Simulation summary

Calculations on AgTa2 (#164) with PBE yield a resistivity times mean free path, ρλ (mean over directions) of 8.890 10⁻¹⁶ Ω m², a resistivity times mean free path, ρλ (in the basal plane) of 16.08 10⁻¹⁶ Ω m², a resistivity times mean free path, ρλ (along c) of 4.693 10⁻¹⁶ Ω m², a Poisson's ratio (Hill average) of 0.373, a longitudinal speed of sound in a polycrystal of 3.951 km/s and a transverse speed of sound in a polycrystal of 1.780 km/s. Calculations on NbAlC2 (#166) with PBE yield a resistivity times mean free path, ρλ (mean over directions) of 16.19 10⁻¹⁶ Ω m², a resistivity times mean free path, ρλ (in the basal plane) of 15.57 10⁻¹⁶ Ω m², a resistivity times mean free path, ρλ (along c) of 17.60 10⁻¹⁶ Ω m², a Poisson's ratio (Hill average) of 0.273, a longitudinal speed of sound in a polycrystal of 8.515 km/s and a transverse speed of sound in a polycrystal of 4.759 km/s. With PBEsol, we obtain for AlCoCu2 (#156) a resistivity times mean free path, ρλ (mean over directions) of 9.180 10⁻¹⁶ Ω m², a resistivity times mean free path, ρλ (in the basal plane) of 8.582 10⁻¹⁶ Ω m² and a resistivity times mean free path, ρλ (along c) of 10.67 10⁻¹⁶ Ω m². Calculations on CoRh (#166) with PBEsol yield a resistivity times mean free path, ρλ (mean over directions) of 4.103 10⁻¹⁶ Ω m², a resistivity times mean free path, ρλ (in the basal plane) of 3.956 10⁻¹⁶ Ω m² and a resistivity times mean free path, ρλ (along c) of 4.434 10⁻¹⁶ Ω m². With PBEsol, we obtain for AlCoAg2 (#156) a resistivity times mean free path, ρλ (mean over directions) of 10.61 10⁻¹⁶ Ω m², a resistivity times mean free path, ρλ (in the basal plane) of 9.771 10⁻¹⁶ Ω m² and a resistivity times mean free path, ρλ (along c) of 12.83 10⁻¹⁶ Ω m². Calculations on Ti2CrCN2 (P-3m1) with PBE yield a resistivity times mean free path, ρλ (mean over directions) of 13.12 10⁻¹⁶ Ω m², a resistivity times mean free path, ρλ (in the basal plane) of 12.48 10⁻¹⁶ Ω m² and a resistivity times mean free path, ρλ (along c) of 14.60 10⁻¹⁶ Ω m². Calculations on NiIrRu (#156) with PBE yield a resistivity times mean free path, ρλ (mean over directions) of 4.855 10⁻¹⁶ Ω m², a resistivity times mean free path, ρλ (in the basal plane) of 4.292 10⁻¹⁶ Ω m² and a resistivity times mean free path, ρλ (along c) of 6.581 10⁻¹⁶ Ω m². With PBE, we obtain for NiCoRu2 (#156) (on the lattice of Ru2IrNi) a resistivity times mean free path, ρλ (mean over directions) of 6.515 10⁻¹⁶ Ω m², a resistivity times mean free path, ρλ (in the basal plane) of 6.363 10⁻¹⁶ Ω m² and a resistivity times mean free path, ρλ (along c) of 6.842 10⁻¹⁶ Ω m². Experiment gives HfTiCN (alloy, Fm-3m) a Poisson's ratio of 0.21 (sound velocity). With PBE, we obtain for HfTiCN (#123) a resistivity times mean free path, ρλ (mean over directions) of 10.26 10⁻¹⁶ Ω m², a resistivity times mean free path, ρλ (in the basal plane) of 10.47 10⁻¹⁶ Ω m², a resistivity times mean free path, ρλ (along c) of 9.855 10⁻¹⁶ Ω m², a Poisson's ratio (Hill average) of 0.206, a longitudinal speed of sound in a polycrystal of 7.336 km/s and a transverse speed of sound in a polycrystal of 4.466 km/s. Calculations on AlCu3Ni (#160) (on the lattice of AgCu3Al) with PBE yield a resistivity times mean free path, ρλ (mean over directions) of 9.354 10⁻¹⁶ Ω m², a resistivity times mean free path, ρλ (in the basal plane) of 8.449 10⁻¹⁶ Ω m² and a resistivity times mean free path, ρλ (along c) of 11.90 10⁻¹⁶ Ω m². With PBE, we obtain for WZrN (#156) a resistivity times mean free path, ρλ (mean over directions) of 13.53 10⁻¹⁶ Ω m², a resistivity times mean free path, ρλ (in the basal plane) of 13.94 10⁻¹⁶ Ω m², a resistivity times mean free path, ρλ (along c) of 12.78 10⁻¹⁶ Ω m², a Poisson's ratio (Hill average) of 0.283, a longitudinal speed of sound in a polycrystal of 5.838 km/s and a transverse speed of sound in a polycrystal of 3.209 km/s. With PBE, we obtain for Al2PtCo2 (#139) (on the lattice of Co2CuAl2) a resistivity times mean free path, ρλ (mean over directions) of 9.925 10⁻¹⁶ Ω m², a resistivity times mean free path, ρλ (in the basal plane) of 8.431 10⁻¹⁶ Ω m² and a resistivity times mean free path, ρλ (along c) of 15.37 10⁻¹⁶ Ω m².